Compound & Space group & expt. & Theory & Atomic volume [Å3/atom] \\
\hline
W3MoS8 & Pm & - & r2SCAN+D3(BJ) & 17.9 \\
Zn2CdO3 & Cmc21 & - & B1WC & 13.0 \\
2H-CuAlO2 & P63/mmc & volume = 9.99 Å³/atom (diffraction) & GGA-PBEsol & 9.9 \\
TaNi2Te2 & Pnma & volume = 19.68 Å³/atom (diffraction) & r2SCAN+D3(BJ) & 19.6 \\